formula	space group	case	method	result	lab value
cubic ZnCdTl2F6	Fm-3m, #225	-	PET-MAD-S 1.6 (machine-learned potential)	enthalpy of formation -2.34 eV per atom	-
tetragonal Al2AuLiSe4	I-42m, #121	-	PET-MAD-S 1.6 (machine-learned potential)	enthalpy of formation -0.90 eV per atom	-
rhombohedral CuCsF6	R-3, #148	biaxially strained by +1.5% in the (10-10) plane, cell otherwise fixed	DFT (r2SCAN)	strain energy 0.867 meV atom⁻¹; half-trace of the in-plane stress tensor (compression negative) 0.561 GPa	-
AlB5N6	P3m1	-	DFT-PBEsol	min. optical phonon freq. at Γ (imag. as negative) 154.2 cm⁻¹; average ε∞ 4.846; long-wavelength refractive index n∞ averaged over polarisation directions 2.201; ne − no 0.049	-
tetragonal HgZnAg2Pd4	P4/mmm, #123	-	DFT-PBEsol	enthalpy of formation -0.23 eV per atom	-
cubic perovskite barium bismuthate	-	-	MN12-SX	computed electronic band gap 0.00 eV	-
tetragonal MoLuO4	I41/amd, #141	-	PBEsol+U	magnetic moment per atom 0.16 μB/atom	-
tetragonal Au7W	I4/mmm, #139	-	PET-OMat-S (machine-learned potential)	K0 154 GPa	-
α-krypton difluoride	I4/mmm, #139	-	vdW-DF2	computed direct band gap 2.399 eV	-
orthorhombic Ag2Ca	Imma, #74	biaxially strained by +2% in the (001) plane	DFT (r2SCAN)	average volume per atom 23.5 Å3/atom	unstrained Ag2Ca (Imma): volume = 23.05 Å³/atom (diffraction)
tetragonal manganese aluminum	P4/mmm, #123	spin-parallel state	HSEsol	computed electronic band gap 0.00 eV	-
rhombohedral Cd3PbTe4	R3m, #160	-	DFT-PBEsol	harmonic mean of the directional hole effective masses 0.542 mₑ	-